First-principles data

MACE-MPA-0 (machine-learned potential) run on MgZn2In2Se6 in P1, -1% biaxial strain in the (100) plane finished: average volume per atom = 27.2 Å3/atom
rVV10 run on Cs₂AgGaCl₆ in No. 225 finished: average volume per atom = 27.3 Å3/atom
PET-MAD-S 1.6 (machine-learned potential) run on ScPdCuSn in No. 216 finished: average volume per atom = 16.8 Å3/atom
optB86b-vdW run on Zr₃WIn₂C₂ in No. 156 finished: average volume per atom = 17.1 Å3/atom
rVV10 run on Pb₂CdI₆ in No. 162, pressurized to 6 GPa finished: average volume per atom = 33.8 Å3/atom
r2SCAN meta-GGA run on ordered SrS₀.₅Te₀.₅ in No. 166 finished: average volume per atom = 32.4 Å3/atom
DFT (PBEsol) run on SrAgIn in No. 12 finished: average volume per atom = 26.5 Å3/atom
r2SCAN+rVV10 run on Rh in P63/mmc finished: average volume per atom = 13.6 Å3/atom [experiment: Rh (Fm-3m): volume 13.75 Å³/atom (diffraction)]
MN15 run on CaBi₂HfO₆ in No. 146, under biaxial strain of -3.6% in the (0001) plane finished: average volume per atom = 14.1 Å3/atom
r2SCAN meta-GGA run on Sr₂YScPt₄Zn₂ in No. 21 finished: average volume per atom = 22.0 Å3/atom
DFT (PBEsol) run on Cs₂CaCl₄ in No. 139 finished: average volume per atom = 34.5 Å3/atom
Stillinger-Weber (force field) run on Zn2SSe in P3m1, +0.5% biaxial strain in the (0001) plane finished: average volume per atom = 21.6 Å3/atom